DFT results

We ran GGA-PBEsol on chalcopyrite BeGeAs2 (temperature: 300) and found that its PBEsol phonon thermal conductivity in the c direction at 300 K from the Boltzmann transport equation is 40.78 W/mK.

When the (01-12) surface of Ti7Al6 (R-3m) is calculated with r²SCAN, the E_vac − EF is 4.0 eV.

We ran Meep, on r²SCAN+rVV10 on Sn2Te3 (R-3m) and found that its wire-grid extinction ratio (ER) at λ = 248 nm is 19.4 dB and its TM transmittance of the wire-grid polarizer at 248 nm is 48 %.

We ran Boltzmann equation in the hybrid HSE06 on tetragonal SnCa3Te4 (P4/mmm) (temperature: 300) and found that its direction-averaged lattice thermal conductivity κ_lat at 300 K from the HSE06 phonon BTE is 2.14 W/mK, its lowest directional lattice thermal conductivity at 300 K from the Boltzmann transport equation with HSE06 is 1.24 W/mK, its max-to-min anisotropy ratio of the phonon thermal conductivity at 300 K from HSE06 BTE calculations is 2.09, its phonon ⟨Γ/ω⟩ at 300 K (HSE06, BTE) is 4.03 % and its proportion of lattice thermal conductivity due to interband phonon tunnelling at 300 K (Boltzmann transport, HSE06) is 8.64 %.

We ran r²SCAN on triclinic Au2Ag6Pd3 (-211) (P-1) and found that its E_vac − EF is 4.7 eV.

We ran r²SCAN+rVV10 on monoclinic BiSb3Te6 (Pm) and found that its volume per atom is 33 Å3/atom.

When monoclinic Ti2Sc2O7 (C2/m) is calculated with Boltzmann equation in r²SCAN, the fraction of the phonon thermal conductivity carried by interband tunneling at 300 K (r2SCAN BTE) is 8.00 %, the ratio of largest to smallest principal lattice thermal conductivity at 300 K from the phonon Boltzmann equation at the r²SCAN level is 1.21, the lowest directional κL at 300 K (r2SCAN, phonon BTE) is 6.42 W/mK, the ⟨Γ/ω⟩ (phonon BTE, r2SCAN, 300 K) is 2.90 % and the κl,avg at T = 300 K (r²SCAN) is 6.93 W/mK.

When tetragonal GaMg2AgSe4 (I-42m) is calculated with r²SCAN's bands fitted to HSE06's (with spin-orbit coupling), the bandgap of the input band structure (HSE06 with SOC) is 2.46 eV.

We ran r²SCAN on orthorhombic Al10Fe2La (001) (Cmcm) and found that its surface formation energy is 1.2 J/m2.

When CaCu3Ge2 (P6/mmm) is calculated with r²SCAN, the E_form is -0.2 eV per atom.

We ran r²SCAN on orthorhombic Ru2Ta (112) (Pnma) and found that its surface formation energy is 3.0 J/m2.

We ran r²SCAN on orthorhombic W2Si (Fddd) and found that its mass density is 15.23 g cm⁻³, its energy relative to the most stable decomposition products is 1 meV atom⁻¹, its cohesive energy of the solid is 7.03 eV per atom and its density of states at the Fermi level is 0.39 per eV per atom.

When orthorhombic MoMg3N4 (120) (Pmn2_1) is calculated with r²SCAN, the surface formation energy is 1.3 J/m2.

We ran HSE on rhombohedral ordered PbTe0.5Se0.5 (R-3m) and found that its calculated VBM–CBM gap is 1.0 eV. When PbTe0.5Se0.5 (alloy, Fm-3m) is measured, the band gap is 0.3 eV (300 K, optical gap).

When trigonal In2Mg2SeS4 (P-3m1) is calculated with vdW-DF3-opt2, the volume per atom is 23 Å3/atom.

We ran HSE on monoclinic ZrAg2Te3 (C2/m) and found that its phonon thermal conductivity in the direction of highest conductivity at 300 K from HSE06 Boltzmann transport calculations is 1.14 W/mK.

When monoclinic Sn3BaS4 (P2_1/c) is calculated with HSE, the calculated VBM–CBM gap is 1.4 eV.

We ran r²SCAN+U on triclinic V4MgCu3O14 (-112) (P1) and found that its surface formation energy is 0.6 J/m2.

When D023-Ga3Zr is calculated with anisotropic Eliashberg theory in r²SCAN, the anisotropic Eliashberg Tc (r2SCAN, with any spin-orbit correction) is 0.0 K.

We ran Meep, on r²SCAN on orthorhombic SnTaTi2 (Cmcm) and found that its wire-grid extinction ratio (ER) at λ = 365 nm is 34.7 dB and its TM transmittance of the wire-grid polarizer at 365 nm is 64 %.

When tetragonal AuTbSb2 (P4/nmm) is calculated with r²SCAN, with independent particles, the 193 nm k value of the film is 2.13, the real part of the film's complex refractive index at 193 nm is 1.44 and the absorber thickness for OD = 3 at λ = 193 nm is 51 nm.

We ran r²SCAN+rVV10 on tetragonal In4K (I4/mmm) and found that its net magnetic moment μ is 0.0 μB/atom.

We ran r²SCAN on C15 NaPt2 (Fd-3m) and found that its E_form is -0.4 eV per atom.

We ran r²SCAN on monoclinic Ti2CrTe4 (C2/m) and found that its net magnetic moment μ is 0.9 μB/atom.